Sn3NO4F3 [R3] by PET-OMAD-S (machine-learned potential) => wavenumber of the lowest-lying optical phonon at the Brillouin zone centre (negative if imaginary) 48.00 cm⁻¹
K₂LiNbO₄ [I4̄] by GGA-PBEsol => wavenumber of the lowest-lying optical phonon at the Brillouin zone centre (negative if imaginary) 79.87 cm⁻¹, ⟨ε∞⟩ 2.935, static refractive index n(0) averaged over directions 1.713, ne − no -0.016
SbS2 [C2/m], +0.5% biaxial strain in the (001) plane by HSE06+D3(BJ) => wavenumber of the lowest-lying optical phonon at the Brillouin zone centre (negative if imaginary) 35.68 cm⁻¹
ZnIn₂SnN₄ [I4̄], +4.5% shear strain between [100] and [001] by PET-OMat-S+D3(BJ) (machine-learned potential) => wavenumber of the lowest-lying optical phonon at the Brillouin zone centre (negative if imaginary) 121.3 cm⁻¹
Ba₂SrMn₂O₈ [R3̄m], +1.5% biaxial strain in the (0001) plane, other dimensions held by GGA-PBEsol => wavenumber of the lowest-lying optical phonon at the Brillouin zone centre (negative if imaginary) -57.16 cm⁻¹
CuHg2AlSe4 [I-42m] by r²SCAN => wavenumber of the lowest-lying optical phonon at the Brillouin zone centre (negative if imaginary) 33.30 cm⁻¹
BaSn2 [P-3m1] by GGA-PBEsol => wavenumber of the lowest-lying optical phonon at the Brillouin zone centre (negative if imaginary) 90.71 cm⁻¹
CuGeBi [F4̄3m] by GGA-PBEsol => wavenumber of the lowest-lying optical phonon at the Brillouin zone centre (negative if imaginary) 85.31 cm⁻¹
cadmium germanium diphosphide chalcopyrite by GGA-PBEsol => wavenumber of the lowest-lying optical phonon at the Brillouin zone centre (negative if imaginary) 60.11 cm⁻¹, κl,avg (300 K) 13.90 W/m-K, basal-plane (⊥ c) lattice thermal conductivity at T = 300 K 13.95 W/m-K, phonon thermal conductivity along the c-axis at 300 K 13.79 W/m-K, isotopically pure lattice thermal conductivity κ_pure at 300 K, averaged over x, y and z 14.51 W/m-K [lab value: thermal conductivity = 11 W/(m K) (chalcopyrite, 300 K), thermal conductivity = 11 W/(m K) (300 K), thermal conductivity = 11 W/(m K) (298 K)]
CaRhGa3 [I4mm] by PET-OMAD-S (machine-learned potential) => wavenumber of the lowest-lying optical phonon at the Brillouin zone centre (negative if imaginary) 84.78 cm⁻¹
TiNi₆Si₄ [P6̄m2] by GGA-PBEsol => wavenumber of the lowest-lying optical phonon at the Brillouin zone centre (negative if imaginary) 118.8 cm⁻¹, basal-plane resistivity due to electron-phonon scattering at 300 K 62.52 μΩ-cm, phonon-limited resistivity along the c axis at 300 K 35.56 μΩ-cm, electron-phonon coupling constant λ 0.325, 300 K electron mean free path 4.676 nm
Nb₂AuC [R3̄m], +1% biaxial strain in the (10-10) plane by GGA-PBEsol => wavenumber of the lowest-lying optical phonon at the Brillouin zone centre (negative if imaginary) 74.01 cm⁻¹